Calculated properties

Crystal  Space group  Case  observed  Functional  Result
KNa2VO4  Ama2  -  -  r2SCAN  enthalpy of formation -2.31 eV atom⁻¹
Ni3OsO6  R3, no. 146  -  -  r²SCAN+U  largest local moment 1.64 μ_B; Js 0.00 T; absolute spin polarisation at the Fermi level 100 %
ScS2  Pa-3, no. 205  -  -  PBE  magnetization M 0.00 μB/atom
PbFCl-type strontium fluorobromide  -  -  bulk modulus = 52 GPa  r2SCAN  K0 42 GPa
technetium trioxide  Pmmm, no. 47  -  -  r2SCAN  average volume per atom 13.6 A^3/atom
CsLaO2  P-3m1, no. 164  -  -  r²SCAN+rVV10  shear modulus 11 GPa; Young modulus 29 GPa
Ca2PdPt2Be  P43212  -  -  r2SCAN  average volume per atom 17.3 A^3/atom
CeRu2P2  I4/mmm, no. 139  -  -  r2SCAN  average volume per atom 16.2 A^3/atom
NaBa4CuO4(CO3)2  I-42m, no. 121  -  -  r2SCAN  shear modulus 35 GPa; Young modulus 91 GPa
Li2Mg3Mn2N4  Pmm2, no. 25  -  -  r2SCAN  enthalpy of formation -0.60 eV atom⁻¹
Rb2PtH2  I4/mmm, no. 139  -  -  r2SCAN  calculated bandgap energy 1.61 eV
Ga4B9N9S4  R-3m, no. 166  -  -  HSE06  calculated lowest direct bandgap 2.49 eV
Li2MnN2  I-4  -  -  HSE06  calculated lowest direct bandgap 1.62 eV
Li2CuBN2  C2/m, no. 12  -  -  r²SCAN+rVV10  magnetization M 0.00 μB/atom
Mn3Si2F6  R-3m, no. 166  -  -  r²SCAN+U  magnetization M 0.00 μB/atom
BaLaFeO3  R-3m, no. 166  -  -  r²SCAN+U  average volume per atom 19.2 A^3/atom
Ca3La2W2O12  R-3, no. 148  -  -  PBE  density ρ 6.17 g/cm3; E_hull (compound itself excluded from the hull) 39 meV atom⁻¹; crystal binding energy relative to isolated atoms 6.48 eV atom⁻¹
lutetium oxyselenide  P-3m1, no. 164  -  -  HSE06  calculated lowest direct bandgap 3.11 eV
bismuth oxysulfide  I4/mmm, no. 139  -  -  HSE06+D3  calculated bandgap energy 1.52 eV
TlAuSe  Cmcm, no. 63  -  -  r²SCAN+rVV10  average volume per atom 28.1 A^3/atom
murdochite-type Mg6MnO8  -  -  -  r²SCAN+U  average volume per atom 9.8 A^3/atom
double perovskite NaLa2RuO6  -  -  ordered moment = 1.87 μB (monoclinic double perovskite, for Ru, 4 K, neutron powder diffraction)  r²SCAN+rVV10  largest local moment 1.57 μ_B; Js 0.00 T; magnetic energy difference ΔE = E_other − EFM (lowest-energy other order) -10 meV per magnetic atom
LiCaBi  Pnma, no. 62  -  -  G0W0@HSE06  minimum direct energy gap Eg from HSE06-based G₀W₀ 1.51 eV; G0W0 offset of the lowest direct gap above the band gap (HSE06 starting point) 0.01 eV
Ba(OH)2·2H2O  Cm, no. 8  -  -  HSE06  calculated bandgap energy 6.36 eV
Ca2Bi5  P4/mbm, no. 127  -  -  r2SCAN  magnetization M 0.00 μB/atom
KPt4P  P-1, no. 2  -  -  r2SCAN  density ρ 9.19 g/cm3
OsC2O2I3  Cm, no. 8  -  -  r²SCAN+D3  average volume per atom 29.0 A^3/atom
MnInOF3  Amm2, no. 38  -  -  r²SCAN+U  enthalpy of formation -2.59 eV atom⁻¹
U2O2Se  P-3m1  -  -  r2SCAN  enthalpy of formation -2.89 eV atom⁻¹
BaY2PdO5  P4/mbm  -  -  PBE  density ρ 6.55 g/cm3; E_hull (compound itself excluded from the hull) 19 meV atom⁻¹; crystal binding energy relative to isolated atoms 5.96 eV atom⁻¹
CuGe2P3  Cc, no. 9  -  CuGe2P3 (phase not stated): density = 4.318 g/cm³  r2SCAN  density ρ 4.37 g/cm3; E_hull (compound itself excluded from the hull) -37 meV atom⁻¹; crystal binding energy relative to isolated atoms 3.78 eV atom⁻¹
ordered W0.5Mo0.5F3  P4/mmm, no. 123  element: Mo  -  r²SCAN+U+V (U and V by linear response)  maximum local magnetic moment (r2SCAN+U+V) 1.74 μ_B